Simulation summary

[r²SCAN+D3] CsB3O5 in P212121: lattice parameter a = 6.417 angstrom, b lattice parameter = 8.537 angstrom, cell parameter along the c axis = 8.724 angstrom [measured: a = 6.18, b = 8.48, c = 9.17 Å (diffraction, on the paper's own axes)]
[GGA-PBE] MnGeP2 in I-42d: lattice parameter a = 5.543 angstrom, cell parameter along the c axis = 10.584 angstrom
[HSE06+D3] tetragonal dimolybdenum nitride: lattice parameter a = 4.180 angstrom, cell parameter along the c axis = 7.807 angstrom [measured: a = 4.204 Å (β, tetragonal)]
[MS2] paramelaconite (Cu₄O₃): lattice parameter a = 5.803 angstrom, cell parameter along the c axis = 9.836 angstrom [measured: a = 5.837, c = 9.932 Å (paramelaconite)]
[optB88-vdW] B1 lanthanum monosulfide: lattice parameter a = 5.880 angstrom [measured: a = 5.857 Å (rocksalt, powder XRD)]
[rVV10] InP (indium(III) phosphide): lattice parameter a = 5.979 angstrom [measured: a = 5.86 Å (zinc blende, powder XRD)]
[optB86b-vdW] Mg₇Si₄O₁₆H₂ in C2, no. 5: lattice parameter a = 10.247 angstrom, b lattice parameter = 11.658 angstrom, cell parameter along the c axis = 5.696 angstrom, β angle = 126.47 °
[GGA-PBE] Ag5SbS4 in Cmc21: lattice parameter a = 7.729 angstrom, cell parameter along the c axis = 9.223 angstrom [measured: a = 7.84, b = 12.47, c = 8.54 Å (diffraction, on the paper's own axes)]
[HSE06+D3] Zr₂Ba₃S₇ in P4₂/mnm, no. 136: lattice parameter a = 7.021 angstrom, cell parameter along the c axis = 24.954 angstrom [measured: a = 7.071, c = 25.418 Å (n=2 Ruddlesden-Popper, tetragonal, single crystal, 100 K, single-crystal X-ray diffraction)]
[r²SCAN+D4] L12 Cu₃Pt: lattice parameter a = 3.671 angstrom [measured: a = 3.68 Å (cP4)]
[HSE] monoclinic CaSi₂O₅: lattice parameter a = 6.369 angstrom, b lattice parameter = 8.381 angstrom, cell parameter along the c axis = 6.575 angstrom, β angle = 113.62 ° [measured: a = 6.342 Å (single crystal, single-crystal X-ray diffraction at room pressure, on the paper's own axes)]
[PBE+D3] orthorhombic tin monoselenide in Pnma, no. 62: lattice parameter a = 11.491 angstrom, b lattice parameter = 4.170 angstrom, cell parameter along the c axis = 4.382 angstrom [measured: a = 11.48 Å (orthorhombic Pnma, Pnma setting, powder X-ray diffraction, on the paper's own axes)]
[r²SCAN+D4] Pb₄V₂O₂₁Se₆ in Fdd2, no. 43: lattice parameter a = 12.277 angstrom, b lattice parameter = 24.702 angstrom, cell parameter along the c axis = 12.969 angstrom [measured: a = 12.215, b = 25.029, c = 13.015 Å (296 K, diffraction, on the paper's own axes)]
[MS2] Cr₂N (dichromium nitride) in P3̄1m, no. 162: lattice parameter a = 4.810 angstrom, cell parameter along the c axis = 4.495 angstrom [measured: a = 4.76, c = 4.438 Å (hexagonal)]
[GGA-PBEsol] C49 zirconium disilicide: lattice parameter a = 3.674 angstrom, b lattice parameter = 14.568 angstrom, cell parameter along the c axis = 3.656 angstrom [measured: a = 3.698, b = 14.761, c = 3.665 Å (X-ray powder diffraction, on the paper's own axes)]
[r²SCAN+D4] Sn₃Ce in Pm3̄m, no. 221: lattice parameter a = 4.701 angstrom [measured: a = 4.722 Å (ordered Cu3Au type)]
[r²SCAN+D4] CsMnBr₃ (cesium manganese tribromide) in P6₃/mmc, no. 194: lattice parameter a = 7.623 angstrom, cell parameter along the c axis = 6.430 angstrom [measured: a = 7.609 Å (CsNiCl3 type)]
[r²SCAN+rVV10] AuI (gold monoiodide) in P4₂/ncm, no. 138: lattice parameter a = 4.249 angstrom, cell parameter along the c axis = 14.137 angstrom [measured: a = 4.36 Å (AuI type, tetragonal)]
[revPBE] InTi₂C in P6₃/mmc, no. 194: lattice parameter a = 3.161 angstrom, cell parameter along the c axis = 14.308 angstrom [measured: a = 3.13, c = 14.06 Å (MAX phase)]
[r²SCAN] YNaTe₄O₁₀ in P4₂/nbc, no. 133: lattice parameter a = 8.987 angstrom, cell parameter along the c axis = 13.429 angstrom [measured: a = 8.934, c = 13.485 Å (298 K, diffraction)]
[HSE] alpha-cadmium sulphate: lattice parameter a = 6.519 angstrom, b lattice parameter = 4.806 angstrom, cell parameter along the c axis = 4.830 angstrom [measured: a = 6.558, b = 4.698, c = 4.719 Å (diffraction, on the paper's own axes)]
[MS2] rutile NiF2 in P42/mnm: lattice parameter a = 4.659 angstrom, cell parameter along the c axis = 3.066 angstrom [measured: a = 4.651, c = 3.084 Å (tetragonal)]
[vdW-DF2] CsTmCdTe3 in Cmcm: lattice parameter a = 4.636 angstrom, b lattice parameter = 17.276 angstrom, cell parameter along the c axis = 12.188 angstrom [measured: a = 4.457, b = 16.824, c = 11.696 Å (293 K, diffraction, on the paper's own axes)]
[GGA-PBEsol] ZrPt in Cmcm: lattice parameter a = 3.396 angstrom, b lattice parameter = 10.304 angstrom, cell parameter along the c axis = 4.273 angstrom
[rVV10] β-silver(I) iodide: lattice parameter a = 4.668 angstrom, cell parameter along the c axis = 7.671 angstrom [measured: a = 4.593 Å (β, wurtzite, 298 K)]
[rev-vdW-DF2] B11 AuTi in P4/nmm, no. 129: lattice parameter a = 3.329 angstrom, cell parameter along the c axis = 6.059 angstrom [measured: a = 3.33 Å (TiCu type (B11), room-temperature phase)]
[OFR2] Tl3AsSe3 in R3m: lattice parameter a = 9.876 angstrom, cell parameter along the c axis = 7.083 angstrom [measured: a = 9.87, c = 7.094 Å (single crystal)]
[optB86b-vdW] NaInO₂ (sodium indate) in R3̄m, no. 166: lattice parameter a = 3.257 angstrom, cell parameter along the c axis = 16.383 angstrom [measured: a = 3.235, c = 16.35 Å (CsCl2I type)]
[vdW-DF2] orthorhombic chromium monoboride: lattice parameter a = 2.978 angstrom, b lattice parameter = 7.945 angstrom, cell parameter along the c axis = 2.940 angstrom [measured: a = 2.978, b = 7.87, c = 2.935 Å (on the paper's own axes)]
[B3LYP] chromite (FeCr₂O₄): lattice parameter a = 8.439 angstrom [measured: a = 8.37 Å (H1_1 (spinel type), diffraction)]
[optB86b-vdW] W₂BiSmO₉ in Pnma, no. 62: lattice parameter a = 32.564 angstrom, b lattice parameter = 5.687 angstrom, cell parameter along the c axis = 3.987 angstrom [measured: a = 32.38, b = 5.664, c = 3.996 Å (293 K, diffraction, on the paper's own axes)]
[LDA] marcasite-type OsP2 in Pnnm: lattice parameter a = 5.071 angstrom, b lattice parameter = 5.861 angstrom, cell parameter along the c axis = 2.899 angstrom [measured: a = 5.084, b = 5.874, c = 2.904 Å (single crystal, 120 K, single-crystal X-ray diffraction, on the paper's own axes)]